Computed values

| Formula | Space group | measured | Functional | Result |
|---|---|---|---|---|
| Ni$_{2}$O$_{7}$Y$_{2}$ | Fd$\bar{3}$m | - | B3LYP | calculated least direct gap 2.14 eV; density 5.63 g/cm³; energy above competing phases 82 meV/atom |
| K$_{2}$MoO$_{4}$ | C2/m | - | HSE06 | calculated least direct gap 6.02 eV |
| rock-salt CaTe | - | optical gap = 4.1 eV | HSE06 | calculated least direct gap 3.51 eV; calculated band gap with spin-orbit coupling 1.98 eV |
| tetragonal scheelite LuNbO$_{4}$ | - | - | r²SCAN | calculated least direct gap 4.30 eV |
| GaSiTe | P6$_{3}$mc | - | HSE06 | calculated least direct gap 1.64 eV |
| S$_{2}$Sn | P$\bar{3}$ | S2Sn (CdI2 type (C6), P-3m1): smallest direct gap = 2.88 eV (direct transition, optical absorption) | HSE06 | calculated least direct gap 2.41 eV |
| FeGaN$_{2}$ | I$\bar{4}$2d | - | HSE06 | calculated least direct gap 3.45 eV; calculated band gap with spin-orbit coupling 3.13 eV |
| BH$_{4}$O$_{8}$PSr$_{2}$ | I$\bar{4}$ | - | HSE06 | calculated least direct gap 7.57 eV |